Simulation summary

GGA-PBEsol gives Bi1 Cr1 O3 [R32, No. 155] (uniaxial strain ∥ [0001]: -3%, transverse dimensions constant) a lowest optical phonon at the zone centre (negative if imaginary) of 81.57 cm⁻¹.
GGA-PBEsol predicts that As2 Ga1 In2 N1 [P3m1, No. 156] has a lowest optical phonon at the zone centre (negative if imaginary) of 37.20 cm⁻¹.
DFT-LDA predicts that ordered Cd$_{0.5}$Hg$_{0.5}$S [P3m1, No. 156] (+1.5% (0001) biaxial strain, out-of-plane dimension fixed) has a lowest optical phonon at the zone centre (negative if imaginary) of 33.11 cm⁻¹.
GGA-PBEsol predicts that HfZrO4 [P-4m2] (+0.8% uniaxial strain along [001]) has a lowest optical phonon at the zone centre (negative if imaginary) of 91.66 cm⁻¹ and a mean electronic relative permittivity of 5.347.
DFT-LDA predicts that Cs1 F4 Sc1 [I$\bar{4}$m2, No. 119] has a lowest optical phonon at the zone centre (negative if imaginary) of -115.7 cm⁻¹.
PET-OMat-S (machine-learned potential) gives Cu5 Nb2 Ti3 [P3m1, No. 156] a lowest optical phonon at the zone centre (negative if imaginary) of -45.10 cm⁻¹.
GGA-PBEsol predicts that C1 Si1 Ti2 [R$\bar{3}$m, No. 166] has a lowest optical phonon at the zone centre (negative if imaginary) of 201.0 cm⁻¹.
GGA-PBEsol predicts that GaAlN2 [P3m1] (-1% uniaxial strain along [11-20]) has a lowest optical phonon at the zone centre (negative if imaginary) of 178.7 cm⁻¹, a mean electronic relative permittivity of 5.114 and a long-wavelength refractive index (mean over directions) of 2.261. When Al0.5Ga0.5N (alloy, P63mc) is measured, the electronic permittivity is 4.4 (film, in the basal plane, infrared ellipsometry).
PET-OMat-S (machine-learned potential) predicts that Cu3 Ni3 Sn2 [R$\bar{3}$m, No. 166] has a lowest optical phonon at the zone centre (negative if imaginary) of 56.89 cm⁻¹.
MACE-MPA-0 (machine-learned potential) predicts that ordered Hf$_{0.25}$Zr$_{0.75}$S$_2$ [R$\bar{3}$m, No. 166] has a lowest optical phonon at the zone centre (negative if imaginary) of 39.65 cm⁻¹.
PBE+D3(BJ) gives an atomically thin sheet of Ge a lowest optical phonon at the zone centre (negative if imaginary) of -144.4 cm⁻¹.
MACE-MPA-0 (machine-learned potential) gives C1 N2 Ta1 V2 [Amm2, No. 38] a lowest optical phonon at the zone centre (negative if imaginary) of 120.6 cm⁻¹.
GGA-PBEsol predicts that ordered Mg$_{0.5}$Zn$_{0.5}$SiO$_3$ [R3, No. 146] has a lowest optical phonon at the zone centre (negative if imaginary) of 150.1 cm⁻¹.
CHGNet 0.3.0 (machine-learned potential) gives hcp Cd [P63/mmc] (-3% biaxial strain in the (10-10) plane) a lowest optical phonon at the zone centre (negative if imaginary) of 16.76 cm⁻¹.
PET-MAD-S 1.6 (machine-learned potential) gives As1 In3 P1 Sb1 [P3m1, No. 156] a lowest optical phonon at the zone centre (negative if imaginary) of 37.28 cm⁻¹.
PET-OMat-S (machine-learned potential) predicts that Hg2STe [P3m1] (-0.5% biaxial strain in the (0001) plane) has a lowest optical phonon at the zone centre (negative if imaginary) of 24.72 cm⁻¹.
PET-OMat-S (machine-learned potential) gives Sn4SSe2Te [Cm] a lowest optical phonon at the zone centre (negative if imaginary) of 31.67 cm⁻¹.
GGA-PBEsol gives Ta2 Te5 [I4/mmm, No. 139] a lowest optical phonon at the zone centre (negative if imaginary) of -27.10 cm⁻¹.
MACE-MPA-0 (machine-learned potential) gives ordered Ba$_{0.5}$Sr$_{0.5}$Ga$_2$ [Pmmm, No. 47] a lowest optical phonon at the zone centre (negative if imaginary) of 65.93 cm⁻¹.
DFT-LDA gives an atomically thin sheet of Ge1 S1 Se1 (-1.5% equibiaxial in-plane strain) a lowest optical phonon at the zone centre (negative if imaginary) of 120.7 cm⁻¹.
GGA-PBEsol predicts that ordered Cd$_{0.5}$Hg$_{0.5}$Te [P3m1, No. 156] has a lowest optical phonon at the zone centre (negative if imaginary) of 22.81 cm⁻¹.
rigid-ion Morse (force field) predicts that cubic BaSnO3 [Pm-3m] (-1% uniaxial strain along [111]) has a lowest optical phonon at the zone centre (negative if imaginary) of 139.7 cm⁻¹.
PET-OMat-S (machine-learned potential) predicts that sinoite (Si$_2$N$_2$O) (ε$_{biax}$ = -3% in the (010) plane) has a lowest optical phonon at the zone centre (negative if imaginary) of 176.9 cm⁻¹.
GGA-PBEsol predicts that Al1 N2 Y1 [P4/mmm, No. 123] has a lowest optical phonon at the zone centre (negative if imaginary) of -308.7 cm⁻¹.
GGA-PBEsol predicts that NaLiNb2O6 [R3] (at 1.5 GPa) has a lowest optical phonon at the zone centre (negative if imaginary) of 127.6 cm⁻¹, a mean electronic relative permittivity of 5.411, a long-wavelength refractive index (mean over directions) of 2.326 and a birefringence (extraordinary less ordinary index) of -0.051.
PW91 predicts that CaF2-type CoSi$_2$ has a lowest optical phonon at the zone centre (negative if imaginary) of 319.3 cm⁻¹.
EAM (force field) predicts that Co3 Fe3 Ni2 [Pmmm, No. 47] has a lowest optical phonon at the zone centre (negative if imaginary) of 144.5 cm⁻¹.
GGA-PBEsol gives Ruddlesden-Popper Sr2SnO4 [I4/mmm] (-2.4% biaxial strain in the (100) plane) a lowest optical phonon at the zone centre (negative if imaginary) of 73.23 cm⁻¹.
optB88-vdW gives S1 Se5 Ti3 [P3m1, No. 156] a lowest optical phonon at the zone centre (negative if imaginary) of 20.16 cm⁻¹.
GGA-PBE gives NbAg3 [Pm-3m] (on the lattice of VAg3) a lowest optical phonon at the zone centre (negative if imaginary) of 74.64 cm⁻¹.
PET-OMat-S (machine-learned potential) predicts that MnRuPtGa [F-43m] has a lowest optical phonon at the zone centre (negative if imaginary) of 149.2 cm⁻¹.
GFN1-xTB (tight binding) predicts that In6 N1 P5 [P31m, No. 157] has a lowest optical phonon at the zone centre (negative if imaginary) of 47.98 cm⁻¹.